DFT results

alpha-bismuth sesquioxide (P2$_{1}$/c) / r2SCAN meta-GGA / net spin moment 0.00 μB per atom
Cu2O(SO4) (C2/c) / r²SCAN+U / net spin moment 0.00 μB per atom; vs measured: CuS0.5O2.5 (alloy, C2/m): saturation moment per atom 0.0575 μB (along b, 1.5 K, neutron diffraction)
monoclinic Hf$_{3}$Mg$_{4}$N$_{9}$V$_{2}$ (C2/m) / r2SCAN meta-GGA / net spin moment 0.00 μB per atom
CuGa2VN4 (P2221) / r2SCAN meta-GGA / net spin moment 0.00 μB per atom
monoclinic Sb$_{4}$Sc$_{2}$V$_{3}$ (P2$_{1}$/m) / r²SCAN+rVV10 (remark: the magnetic order is undecided) / net spin moment 0.15 μB per atom
trigonal GaSi$_{3}$ (P3) / r2SCAN meta-GGA / net spin moment 0.00 μB per atom
Sc2TiN2 (P21/m) / r2SCAN meta-GGA / net spin moment 0.00 μB per atom
Re3N4 (I-43d) / r2SCAN meta-GGA / net spin moment 0.00 μB per atom
trigonal MgSb$_{2}$SiTe$_{6}$ (P$\bar{3}$) / r²SCAN+rVV10 / net spin moment 0.00 μB per atom
LuNiGa2S5 (Pc) / r²SCAN+rVV10 / net spin moment 0.00 μB per atom
NiSb2Te5 (P1) / r²SCAN+rVV10 / net spin moment 0.00 μB per atom
monoclinic Al$_{2}$CuSiTe$_{6}$ (C2) / r²SCAN+rVV10 / net spin moment 0.00 μB per atom